## LaZrSbO₆ (P312, no. 149)
r2SCAN+D3(BJ)-ATM results
remark: doubtful
reciprocal of the direction-averaged inverse hole effective mass: 2.109 m₀

## wurtzite gallium mononitride, -2.4% uniaxial strain along [1-100]
PBEsol+D3 results
cell volume per atom: 11 Å³ per atom
experiment: unstrained GaN (P63mc): volume = 11.52 Å³/atom (diffraction)

## BaSr₃AsBiO (I4mm, no. 107)
r2SCAN+D3(BJ)-ATM results
cell volume per atom: 31 Å³ per atom

## YPdAu₄ (R3m, no. 160)
r2SCAN+SOC results
ΔE_f: -0.6 eV per atom

## Cu₂ZrAs₂ (P3̄m1, no. 164)
WC results
DOS within ~0.2 eV of E_F: 0.172 states/eV per atom

## InGaAl₃P₅ (R3m, no. 160)
DFT-r2SCAN results
ΔE_f: -0.6 eV per atom

## MgCd₅S₂Te₄ (P3m1, no. 156), at 1.5 GPa
DFT-PBEsol results
remark: without LO-TO splitting
highest Γ-point phonon frequency: 372 cm^-1

## Zr₄W (I4/m, no. 87)
DFT-r2SCAN results
DOS within ~0.2 eV of E_F: 1.166 states/eV per atom

## CaCu₂GaAl (I4̄m2, no. 119)
DFT-r2SCAN results
electrical resistivity at 300 K: 10 μΩ-cm

## NaGaAs (C2/m, no. 12)
DFT-PBEsol results
lowest Γ-point phonon frequency excluding acoustic modes (imaginary reported as negative): 77.63 cm^-1

## Sc2InGaN4 (P2/m), +1.6% biaxial strain in the (001) plane
DFT-PBEsol results
cell volume per atom: 11 Å³ per atom

## MgGeN₂ (magnesium germanium nitride) (R3m, no. 160)
DFT-HSE06 results
calculated band gap: 1.5 eV
experiment: MgGeN2 (Pna21): band gap = 4.28 eV (film, optical transmittance)